SrGe2Br5Cl (No. 8) by PET-OMAD-S (machine-learned potential) (remark: without LO-TO splitting) -> highest phonon wavenumber at q = 0 (without LO–TO splitting) 192 1/cm
Mn2NiAl3 (P4/mmm) by MACE-MPA-0 (machine-learned potential) (remark: without LO-TO splitting) -> highest phonon wavenumber at q = 0 (without LO–TO splitting) 298 1/cm
MgCd2Zn3Se6 (P3m1), on the lattice of MgCd2Zn3S6 by PBEsol (remark: without LO-TO splitting) -> highest phonon wavenumber at q = 0 (without LO–TO splitting) 380 1/cm
NbAs (I41md), -1.2% biaxial strain in the (100) plane by PET-MAD-S 1.6 (machine-learned potential) (remark: without LO-TO splitting) -> highest phonon wavenumber at q = 0 (without LO–TO splitting) 276 1/cm [measured: unstrained NbAs (non-centrosymmetric body-centred tetragonal (NbAs type), I41md): highest zone-centre phonon 268.2 cm⁻¹ (single crystal, 300 K, polarized micro-Raman)]
intermetallic ZrAuAl5 (No. 123) by HISS (remark: without LO-TO splitting) -> highest phonon wavenumber at q = 0 (without LO–TO splitting) 331 1/cm
rubidium gold copper sulfide Rb2AuCuS2 (No. 12) by HSE06 (remark: without LO-TO splitting) -> highest phonon wavenumber at q = 0 (without LO–TO splitting) 394 1/cm
intermetallic ScLa2Y (No. 123) by PBEsol (remark: without LO-TO splitting) -> highest phonon wavenumber at q = 0 (without LO–TO splitting) 154 1/cm
MgInAlTe4 (I-4), +2% uniaxial strain along [100], other dimensions held by r2SCAN (remark: without LO-TO splitting) -> highest phonon wavenumber at q = 0 (without LO–TO splitting) 313 1/cm